Task: estimate the HSEsol result for an intermetallic La2Ni2Au(100) slab (space group Cmmm, #65) (thickness t = 7.8 Å) (remark: doubtful: it includes the strain energy of another functional's geometry).
Answer: surface formation energy 1.24 J m-2

Task: estimate the r2SCAN0 result for Ga4C3 (space group C2/m).
Answer: lowest photon energy hν with α ≥ 10 μm⁻¹ 3.940 eV, reflectance at 589 nm 24.72 %, optical constant n at 589 nm 2.978, optical extinction coefficient at a wavelength of 589 nm 0.000, optical constant n at 193 nm 2.949 and optical extinction coefficient at a wavelength of 193 nm 2.532

Q: What does HISS+SOC give for the (111) surface of Sr2RuH6 (space group Fm-3m) (13.0 Å film) (remark: doubtful: it includes the strain energy of another functional's geometry)?
A: The surface formation energy is 0.51 J m-2.

Task: estimate the DFT-r2SCAN result for strontium calcium oxide (SrCa2O3) (space group P-3m1, #164).
Answer: calculated widest band gap in the vicinity of the Fermi level 3.922 eV and calculated E_LUMO − E_HOMO 3.922 eV

Task: estimate the DFT-HSE06 result for I_Te (site 1 of 6) in Sn3Ge5Se2Te6 (space group Cm, #8) (1 in every 18 substituted).
Answer: calculated widest band gap in the vicinity of the Fermi level 0.558 eV and calculated E_LUMO − E_HOMO 0.000 eV

Task: estimate the DFT-r2SCAN result for intermetallic BaSrAu6Ga4 (space group P6/mmm, #191).
Answer: formation energy from the elements -0.49 eV per atom

Task: estimate the DFT-HSE06 result for intermetallic Co4Ni (space group Immm, #71) (remark: doubtful: it includes the strain energy of another functional's geometry).
Answer: formation energy from the elements -0.10 eV per atom

Q: What does MN15-L give for silver aluminum sulfide (AgAlS2) (space group P3m1, #156)?
A: The lowest photon energy hν with α ≥ 10 μm⁻¹ is 3.504 eV, the reflectance at 589 nm is 20.86 %, the optical constant n at 589 nm is 2.681, the optical extinction coefficient at a wavelength of 589 nm is 0.000, the optical constant n at 193 nm is 2.743 and the optical extinction coefficient at a wavelength of 193 nm is 1.279.
Experimentally, AgAlS2 (chalcopyrite, I-42d) has a refractive index of 2.3.

Q: What does N12 give for copper manganese gallium sulfide (CuMnGaS3) (space group P1, #1)?
A: The magnetization M is 0.83 μB per atom.

Task: estimate the DFT-HSE06 result for Pb_Sn (next to 2 Si and 2 Sn) in Sn4Ge3Si5 (space group Pm, #6) (1 in every 8 substituted).
Answer: calculated E_LUMO − E_HOMO 0.067 eV

Task: estimate the DFT-r2SCAN result for the (10-10) surface of MgLaPd (space group P-62m) (19.8 Å film).
Answer: density of states within about 0.2 eV of the Fermi energy 0.798 states/eV per atom

Task: estimate the DFT-PBEsol result for Sn_Bi in Bi2GdO4Cl (space group P4/mmm, #123) (12.5% Sn-doped, under -3% (001) epitaxial strain).
Answer: net spin magnetization integrated over the cell 27 Bohr magnetons and maximum spin magnetic moment on a single atom 6.798 Bohr magnetons

Task: estimate the DFT-PBEsol result for intermetallic MnFe3PtNi3 (space group P4mm, #99).
Answer: S-wave velocity of the polycrystalline material 3.023 km s⁻¹ and ΘD (elastic) 442.2 K

Task: estimate the DFT-r2SCAN result for a (101)-oriented surface of thorium iron germanide (ThFe2Ge2) (space group I4/mmm, #139) (thickness t = 11.3 Å).
Answer: work function 4.63 eV

Q: What does DFT (LDA) give for Se_F (site 1 of 3) in cesium yttrium fluoride (Cs3YF6) (space group P-1, #2) (1 in every 18 substituted) (remark: doubtful: it includes the strain energy of another functional's geometry)?
A: The ΔE_sub is 5.67 eV.

Q: What does optB88-vdW give for an intermetallic Sc3Rh2PdGa3(10-10) slab (space group P-62m, #189) (thickness t = 18.6 Å)?
A: The work function is 4.02 eV.

Task: estimate the DFT-r2SCAN result for Ti_Al in chalcopyrite AlAgTe2 (1 in every 8 substituted).
Answer: lattice constant a 6.390 Å, lattice parameter c 12.13 Å, doped-site bond distance d_avg, averaged over the 4 nearest neighbours 2.693 Å and ΔV/V (per-atom volumes) 0.571 %

Q: What does DFT-r2SCAN give for Au_Ag (6-fold site) in intermetallic Ca3Ag8 (space group Im-3m, #229) (1 in every 32 substituted)?
A: The lattice constant a is 9.919 Å, the doped-site bond distance d_avg, averaged over the 6 nearest neighbours is 2.800 Å and the ΔV/V (per-atom volumes) is -0.134 %.

Q: What does optB88-vdW give for neutral V_Sr in intermetallic SrAl (space group Cmcm, #63) (in the aluminum-rich limit, using a cell of 32 atoms) (remark: doubtful: it includes the strain energy of another functional's geometry)?
A: The ΔEf is 0.76 eV.

Q: What does r2SCAN+D3(BJ) give for W4S6TeSe (space group Pm, #6) (remark: doubtful)?
A: The conduction-band effective mass is 0.67 m0.

Task: estimate the DFT-HSE06 result for a neutral Pd-on-Ag antisite (next to 2 Ag, 8 Pd and 2 Sn) in Pd6Ag5Sn (space group P2/m) (24-atom cell).
Answer: density of states within about 0.4 eV of the Fermi energy 0.227 states/eV per atom

Task: estimate the DFT-HSE06 result for Ti3Ta2NbRu6 (space group P-3m1).
Answer: density of states within about 0.4 eV of the Fermi energy 0.746 states/eV per atom

Q: What does PET-OMAD-S (machine-learned potential) give for neutral Te_Sc (next to 3 As and 3 Te) in Sc3As2Te (space group P6_3/mmc, #194) (48-atom supercell, referenced to the pure elements)?
A: The ΔEf is 4.87 eV.

Q: What does BEEF-vdW give for a two-dimensional (2D) nanosheet of vanadium tin sulfide (VSnS4) (space group Pmn2_1, #31) (2 monolayers) (remark: doubtful: the cells may differ in a second way, such as a distortion that only some of them made, so their differences needn't come from the stated change)?
A: The density of states within about 0.2 eV of the Fermi energy is 0.393 states/eV per atom.

Task: estimate the TASK result for the (100) surface of BeCd2SeTe2 (space group Imm2) (8.4 Å film).
Answer: calculated smallest direct gap 2.542 eV

Q: What does DFT-HSE06 give for neutral N_i in Ga3B3NAs5 (space group P2, #3) (calculated in a cell of 24 atoms)?
A: The calculated widest band gap in the vicinity of the Fermi level is 0.234 eV and the calculated E_LUMO − E_HOMO is 0.000 eV.

Q: What does DFT-r2SCAN give for neutral H_i in intermetallic Ca2La3Sn3 (space group P6_3/mcm, #193) (calculated in a cell of 32 atoms)?
A: The maximum atomic displacement in the host lattice is 0.085 Å.

Task: estimate the HLE17 result for a two-dimensional (2D) nanosheet of BiSeBr (space group P3m1, #156) (1L nanosheet).
Answer: hole conductivity effective mass (directional harmonic mean) 1.277 m0

Task: estimate the DFT-r2SCAN result for F_O in CmO2 (space group Fm-3m, #225) (1 in every 16 substituted).
Answer: net spin magnetization integrated over the cell 49 Bohr magnetons and maximum spin magnetic moment on a single atom 5.996 Bohr magnetons

Task: estimate the DFT-PBEsol result for Ag8SbAs2 (space group C2/m, #12).
Answer: average volume per atom 18.8 A^3/atom

Q: What does r2SCAN+rVV10 give for a two-dimensional (2D) nanosheet of HgPb2O2Cl2 (space group C2/m, #12) (1L nanosheet)?
A: The cleaving energy is 0.45 J m-2.

Task: estimate the EAM (force field) result for Na (space group Im-3m).
Answer: average volume per atom 39.5 A^3/atom
Experimentally, it has a volume of 37.71 Å³/atom (5 K, diffraction).